Computed values

formula; space group; system; theory; remark; result; experimental value
InAlN2; R3m, rhombohedral; at 3 GPa; PBE0@PBE; -; computed minimum direct band gap 2.589 eV; Al0.5In0.5N (alloy, wurtzite, P63mc): optical gap 2.56 eV (film, sputtered on sapphire, degenerate n-type 10^20-10^21 cm-3, Burstein-Moss shifted)
SrTi3O6; R32, rhombohedral; -; DFT (PBEsol); -; net magnetization 0.20 Bohr magnetons per atom; -
CuV2O6; P-1; +1.5% biaxial strain in the (010) plane, other dimensions held; DFT (PBE); -; highest spin magnetic moment among all atomic sites 0.678 μ_B; CuV2O6 (P-1): ordered moment 0.72 μB (for Cu, assuming one of two possible magnetic structures, extrapolated to 0 K, by neutron diffraction, on a powder)
Sn3GeO4; Cm, monoclinic; -; DFT (LDA); -; conduction-band effective mass 0.32 m_0; -
Ba4Co6SeO16; Fmm2, orthorhombic; -; PBE+U; -; "lattice constant a 14.09 Å; cell length b 14.09 Å; cell parameter along the c axis 9.979 Å"; -
LiFeC2O6; R32; -; DFT (PBE); -; formation enthalpy -1.43 eV/atom; -
LiBiGe2O6; P4/mmm, tetragonal; at 6 GPa; DFT (PBE); without LO-TO splitting; highest Γ-point phonon frequency 872 cm-1; -
WMoS2Se2; P3m1, trigonal; +2.4% biaxial strain in the (0001) plane, other dimensions held; SevenNet-l3i5+D3(BJ) (machine-learned potential); without LO-TO splitting; highest Γ-point phonon frequency 411 cm-1; -
GaBPAs; R3m, rhombohedral; -; DFT (PBEsol); -; conduction-band effective mass 0.31 m_0; -
TiO2(B); C2/m; -; rigid-ion Morse (force field); doubtful: it relaxed to a cell whose proportions differ from the given one's by over 8%; volume 12.3 Å³/atom; TiO2 (P42/mnm): volume 10.40 Å³/atom (diffraction)
FePtNi2; F-43m, cubic; -; DFT (r2SCAN); doubtful: it includes the strain energy of another functional's geometry; formation enthalpy 0.41 eV/atom; -
LiAgGa2O4; P3m1, trigonal; -1.2% uniaxial strain along [0001]; DFT (PBEsol); -; "lattice constant a 3.137 Å; cell parameter along the c axis 22.39 Å; density 5.539 g cm⁻³; average nearest-neighbor distance ⟨d_NN⟩ 1.885 Å; minimum first-shell coordination distance d_min of Li 1.899 Å; maximum first-shell Li–neighbour separation r_max 2.012 Å"; -